Within HSE06, FeCaLiO$_3$ (C2) (remark: doubtful: it includes the strain energy of another functional's geometry) is found to have a heat of formation of -2.24 eV atom⁻¹.

In the lab, Sc3In (P63/mmc) shows a volume of 23.13 Å³/atom (diffraction). Sc3In (Pm-3m) was studied in HSE06, where its cell volume per atom equals 23.4 Å3/atom.

Zr$_4$N$_2$SbS (P$\bar{6}$m2) was studied in vdW-DF, where its heat of formation equals -1.48 eV atom⁻¹.

Within HSE06, AlIrY (P$\bar{6}$2m) is found to have a density of states N(E) averaged over approximately E$_F$ ± 0.2 eV of 0.494 states/eV per atom.

Within r2SCAN+D3(BJ), ScBN$_2$ (P2$_1$/m) is found to have a mean distance between the scandium site and the 7 closest atoms of 2.386 Å.

Within HSE06, Ni$_2$Co$_2$RuSi$_{10}$ (R3m) is found to have a density of states N(E) averaged over approximately E$_F$ ± 0.4 eV of 0.210 states/eV per atom.

Within r2SCAN, SnCr$_2$NiO$_6$ (R3) (+0.75% isotropic strain within the (11$\bar{2}$0) plane) is found to have a calculated VBM–CBM gap of 2.19 eV.

Within SCAN+rVV10, W2Re2S5Te3 (P3m1) (-2% biaxial strain in the (0001) plane) is found to have a cell volume per atom of 19.3 Å3/atom.

ScZrBi (I4/mmm) (-4.5% biaxial strain in the (110) plane) was studied in r2SCAN, where its cell volume per atom equals 22.9 Å3/atom.

Within r2SCAN, ZrCu4Ga (F-43m) is found to have a K$_0$ of 146 GPa.

Within r2SCAN, BaPtSi (P213) is found to have a cell volume per atom of 24.8 Å3/atom.

Within PBEsol, In$_3$Sr$_7$O$_2$ (Cmmm) (+2% uniaxial deformation along [100], cell otherwise fixed) is found to have a density of states N(E) averaged over approximately E$_F$ ± 0.4 eV of 0.488 states/eV per atom, a strain-induced change in total energy of 1.974 meV/atom and a uniaxial stress (+ tensile, − compressive) of 1.217 GPa.

Within WC, Pu$_2$O$_2$S (P$\bar{3}$m1) (+2.4% uniaxial deformation along [0001], cell otherwise fixed) (remark: doubtful) is found to have a calculated VBM–CBM gap of 0.00 eV.

AlHgCsCl$_6$ (P312) was studied in PBEsol, where its Voigt–Reuss–Hill shear modulus equals 5.74 GPa, its Young's modulus (Voigt–Reuss–Hill average) equals 15.57 GPa, its C$_{11}$ equals 32.80 GPa, its C$_{12}$ equals 20.44 GPa and its C$_{13}$ equals 11.59 GPa.

Al$_4$PdSc$_5$ (P4/mmm) was studied in WC (remark: doubtful), where its density of states N(E) averaged over approximately E$_F$ ± 0.2 eV equals 0.406 states/eV per atom.

Bi$_2$Sr$_3$Te$_6$ (R$\bar{3}$m) was studied in r2SCAN+rVV10, where its calculated lowest direct band-gap energy E$_{dir}$ equals 0.793 eV.

C$_{18}$H$_{12}$Br$_4$ (P$\bar{1}$) ((001)-plane biaxial strain: +2.4%, cell clamped out of plane) was studied in r2SCAN+D3(BJ) (remark: doubtful), where its effective mass of electrons equals 0.70 mₑ.

Within r2SCAN, Nb6GaSn (Pm-3) is found to have a cell volume per atom of 17.9 Å3/atom.

YNaK$_2$Cl$_6$ (R$\bar{3}$) (+1.5% isotropic strain within the (0001) plane) was studied in LDA (VWN), where its calculated VBM–CBM gap equals 4.88 eV.

Measurements on CdTe (F-43m) find a Poisson's ratio of 0.4. Measurements on CdTe (cubic, F-43m) find a Debye temperature of 162 K (300 K). Measurements on CdTe (zincblende, F-43m) find a longitudinal speed of sound of 3.35 km/s and a transverse speed of sound of 1.7 km/s (300 K). Within PET-MAD-S 1.6 (machine-learned potential), wurtzite CdTe (P6$_3$mc) is found to have a C$_{44}$ of 10.95 GPa, a Poisson's ratio from the Hill-averaged bulk and shear moduli of 0.343, a longitudinal sound velocity v$_l$ (polycrystalline) of 3.138 km s⁻¹, a S-wave velocity of the polycrystalline material of 1.532 km s⁻¹ and a θ$_D$ from elastic constants of 156.3 K.

Within HSE06, HgAg$_2$SiSe$_2$Te$_2$ (Pm) (under uniaxial strain of -3.6% in the [001] direction) is found to have a calculated VBM–CBM gap of 0.54 eV.

Cr$_3$Ta$_3$C$_2$N$_4$ (P3m1) was studied in r2SCAN, where its heat of formation equals -0.64 eV atom⁻¹.

Within HLE17, PtHf$_2$S$_6$ (C2/m) (at 6 GPa) is found to have a hole effective mass (harmonic mean over directions) of 0.754 mₑ.

InY$_4$S$_3$ (I4/mmm) was studied in r2SCAN, where its C$_{33}$ equals 193.3 GPa, its C$_{44}$ equals 33.93 GPa, its Poisson's ratio from the Hill-averaged bulk and shear moduli equals 0.243, its longitudinal sound velocity v$_l$ (polycrystalline) equals 5.356 km s⁻¹, its S-wave velocity of the polycrystalline material equals 3.121 km s⁻¹ and its θ$_D$ from elastic constants equals 360.0 K.

Within HSEsol, CuSn2As3 (Cc) (+4.5% shear strain between [100] and [010]) (remark: doubtful: the k-points may have missed a band edge, or a crossing of bands) is found to have a calculated lowest direct band-gap energy E$_{dir}$ of 0.188 eV.

LiB3S5 (P1) was studied in PET-OMat-S (machine-learned potential), where its K$_0$ equals 26 GPa.

Within HSE06, InPd$_8$ (I4/mmm) (remark: doubtful: it includes the strain energy of another functional's geometry) is found to have a heat of formation of -0.31 eV atom⁻¹.

Within r2SCAN, NiCo$_3$Hf$_2$Si$_4$ (C222) is found to have a θ$_D$ from elastic constants of 489.2 K.

Pt$_3$O$_4$ (Pm$\bar{3}$n) (-1.5% uniaxial deformation along [001], cell otherwise fixed) was studied in r2SCAN, where its strain-induced change in total energy equals 3.378 meV/atom and its uniaxial stress (+ tensile, − compressive) equals -5.401 GPa.

Ga$_3$Co$_2$Mn (P4/mmm) was studied in MACE-MPA-0 (machine-learned potential), where its minimum optical phonon frequency ω$_{min}$ at the Γ point (imaginary modes negative) equals 102.1 cm-1.

LiAgAl2Sn2Se8 (Imm2) (+1.5% uniaxial strain along [001]) was studied in PET-OMat-S (machine-learned potential), where its strain-induced change in total energy equals 0.487 meV/atom and its uniaxial stress (+ tensile, − compressive) equals 0.439 GPa.

TaSrBr$_7$ (P2$_1$/m) was studied in PET-MAD-S 1.6 (machine-learned potential), where its minimum optical phonon frequency ω$_{min}$ at the Γ point (imaginary modes negative) equals 23.38 cm-1.